Computed values

| crystal | symmetry | case | functional | remark | calculated band gap Eg [eV] | lab value |
|---|---|---|---|---|---|---|
| ordered Ge₀.₅Si₂.₅N₄ | I4̄ | - | hybrid DFT (HSE06) | - | 5.2 | - |
| Ni2AuSn4 | R-3m | +1.2% biaxial strain in the (11-20) plane | PBEsol+DMFT | - | 0.0 | - |
| CsMnBr₃ | P6₃/mmc | (0001) biaxial strain, ε = -2% | HISS | not the ground state | 4.3 | - |
| TiMoRu₂ | P4/mmm | (100) plane strained biaxially by +1.6%, remaining dimensions unchanged | DFT (PBEsol) | - | 0.0 | - |
| C₁₀H₁₀Br₂N₂ | P1̄ | pressure: 1 GPa | HSE06+D3(BJ) | - | 2.2 | - |
| NbF₅ | P4/n | pressure: 4.5 GPa | r²SCAN+D3(BJ) | - | 5.4 | - |
| YOI | P4/nmm | - | HSE06+D3(BJ) | - | 4.4 | - |
| cubic BiO₂ | - | - | AM05 | - | 0.0 | BiO2 (C2/c): optical gap 2.0 eV (at an unstated temperature) |